Calculated properties

1. LaGaOTe2 in Pca21: BEEF-vdW calculated smallest direct gap 0.770 eV
2. MgZn4SSe4 in I-4m2, -2% uniaxial strain along [001]: DD-r²SCANH calculated smallest direct gap 3.195 eV
3. BSiPN4 in #146: DD-RSH-CAM calculated smallest direct gap 7.667 eV
4. Mg2Zn3STe4 in R3m, +1% biaxial strain in the (11-20) plane: PBEsol calculated smallest direct gap 1.056 eV
5. Ge5SiN8 in #216, ε_biax = -1.5% in the (111) plane: r2SCAN calculated smallest direct gap 2.539 eV
6. Zn2Mg2S3Te in #38, under uniaxial strain of -3.6% in the [010] direction: PBE0+SOC calculated smallest direct gap 2.614 eV, total energy per atom referenced to zero strain 6.870 meV per atom, σ (uniaxial, tension positive) -2.621 GPa
7. h-BN in P63/mmc: DD-r²SCANH calculated smallest direct gap 7.259 eV; vs measured: BN (hexagonal (layered), P63/mmc): smallest direct gap 6.42 eV (film, 300 K, photocurrent excitation spectroscopy)
8. wurtzite CdSe in P63mc, -1.5% biaxial strain in the (11-20) plane, other dimensions held: r2SCAN calculated smallest direct gap 1.149 eV; vs measured: unstrained CdSe (P63mc): band gap 1.7 eV (bulk)
9. silver arsenide Ag3As11 in #8, ε_biax = -1% in the (001) plane: HSE06 calculated smallest direct gap 1.144 eV, total energy per atom referenced to zero strain 1.103 meV per atom
10. Cu2TeI6 in #148: r²SCAN+D3(BJ) calculated smallest direct gap 1.236 eV
11. CsScTe2 in P63/mmc: LDA calculated smallest direct gap 1.165 eV
12. 2H-SiC in P63mc, +2.4% uniaxial strain along [1-100], other dimensions held: rSCAN calculated smallest direct gap 4.288 eV; vs measured: unstrained SiC (3C, F-43m): smallest direct gap 6.0 eV (298 K)
13. Hf3SnO8 in P-43m, on the lattice of Hf3GeO8: DD-RSH-CAM calculated smallest direct gap 7.008 eV
14. LaAlTe2 in Pm, -3.6% uniaxial strain along [001]: HSE06 calculated smallest direct gap 0.818 eV, total energy per atom referenced to zero strain 12.28 meV per atom, σ (uniaxial, tension positive) -3.861 GPa
15. Al7InN5AsP2 in #6, under uniaxial strain of +1% in the [010] direction: sX-LDA (remark: doubtful: the gap is so narrow that the bands may be crossed or inverted) calculated smallest direct gap 0.054 eV
16. wurtzite AlP, ε_biax = +1.6% in the (0001) plane: HSE06 calculated smallest direct gap 2.929 eV; vs measured: unstrained AlP (phase not stated): smallest direct gap 3.62 eV (77 K)
17. potassium sodium titanium fluoride KNaTiF6 in #149: DD-RSH-CAM calculated smallest direct gap 12.59 eV
18. 2-MnP4, ε_biax = -1% in the (010) plane: mTASK calculated smallest direct gap 0.919 eV; vs measured: unstrained MnP4 (monoclinic 8-layer (8L), C2/c): band gap 0.28 eV (single crystal, thermal gap, twice the resistivity activation energy, resistivity vs temperature)
19. ZnSiAsP in #24: HSE06 calculated smallest direct gap 1.903 eV
20. AlB5P5As in #6, under uniaxial strain of +2% in the [010] direction: HSE06 calculated smallest direct gap 0.922 eV
21. calcium tantalum oxide Ca2Ta2O7 in #12: HISS calculated smallest direct gap 7.287 eV
22. Mg4Si3GeN8 in #1, under uniaxial strain of -1.2% in the [010] direction: r2SCAN calculated smallest direct gap 4.771 eV
23. RhK2O2F in #164: optB88-vdW calculated smallest direct gap 1.664 eV
24. beryllium zinc lead telluride BeZnPbTe3 in #9: DD-RSH-CAM+SOC calculated smallest direct gap 1.705 eV
25. AuCa2O2Br in #166, ε_biax = -4.5% in the (0001) plane, all other strains zero: HSE06 calculated smallest direct gap 3.858 eV, total energy per atom referenced to zero strain 41.11 meV per atom, ⟨σ∥⟩ (tension positive) -8.066 GPa
26. Zn2Ge2P3Sb in #5, under uniaxial strain of -1.2% in the [010] direction: HSE06 calculated smallest direct gap 1.427 eV, total energy per atom referenced to zero strain 0.831 meV per atom, σ (uniaxial, tension positive) -1.004 GPa
27. SnSi3O8 in #65, in the GeSi3O8 lattice: TASK calculated smallest direct gap 6.656 eV
28. hafnium zirconium tin sulfide HfZrSnS6 in #149, in the HfZrSnSe6 lattice: HSE06+D3(BJ) calculated smallest direct gap 1.589 eV
29. Cs3Li3Sb2 in R-3m: SCAN+rVV10 calculated smallest direct gap 1.784 eV
30. Cd2OTe in #122, ε_biax = +1.5% in the (001) plane: HSE06 calculated smallest direct gap 0.592 eV, total energy per atom referenced to zero strain 1.282 meV per atom, ⟨σ∥⟩ (tension positive) 0.562 GPa
31. cadmium mercury zinc telluride CdHg3Zn2Te6 in #156: HSE06 calculated smallest direct gap 0.693 eV
32. rubidium aluminum indium iodide RbAlIn2I6 in #146: HSE06 calculated smallest direct gap 2.569 eV